First-principles data

- titanium(III) nitride (TiN): PBE bulk modulus B 280 GPa [experimental value: bulk modulus = 318 GPa (rock-salt)]
- ScCo6InN2 in P4/mmm, -2% biaxial strain in the (001) plane: PET-OMat-S (machine-learned potential) strain energy per atom 9.277 meV per atom, average in-plane stress (tensile positive) -6.817 GPa
- Ba2ScBiO6 in P4/mmm: PBE (remark: doubtful) Voigt–Reuss–Hill shear modulus 71.83 GPa, E_Hill 178.1 GPa, νH 0.239, aggregate compressional wave velocity VP 5.593 km s⁻¹, S-wave velocity of the polycrystalline material 3.274 km s⁻¹, Debye temperature derived from elastic moduli 433.7 K
- 4H-germanium, (0001) plane strained biaxially by +2.4%: GFN1-xTB (tight binding) mean atomic volume 25 Å³/atom [experimental value: unstrained Ge (Fd-3m): volume = 22.64 Å³/atom (298 K, diffraction)]
- Mg2CdZnTe4 (magnesium cadmium zinc telluride) in P3m1, No. 156, ordering with P3m1 symmetry, 20% of pairs unlike: PBEsol mean atomic volume 32 Å³/atom
- Co4HfZrSi4 (cobalt hafnium zirconium silicide) in C2/m, No. 12, (010) plane strained biaxially by +1%: r2SCAN electronic density of states near the Fermi level (within about 0.2 eV) 0.431 states/eV per atom, strain energy per atom 3.105 meV per atom, average in-plane stress (tensile positive) 3.702 GPa
- chromium(II) hydride (CrH2) in Fm-3m, No. 225: PBE (remark: not the ground state) c12 103.2 GPa, c44 101.0 GPa, maximum spin magnetic moment on a single atom 0.881 μ_B, νH 0.253, aggregate compressional wave velocity VP 7.685 km s⁻¹, S-wave velocity of the polycrystalline material 4.421 km s⁻¹
- Ga3PAs2 in P3m1, No. 156, +3.38% shear, axes [1-100] and [0001]: PBEsol ⟨dNN⟩ 2.393 Å, minimum distance from Ga to its nearest neighbors 2.355 Å, longest center-to-vertex distance in the Ga coordination polyhedron 2.450 Å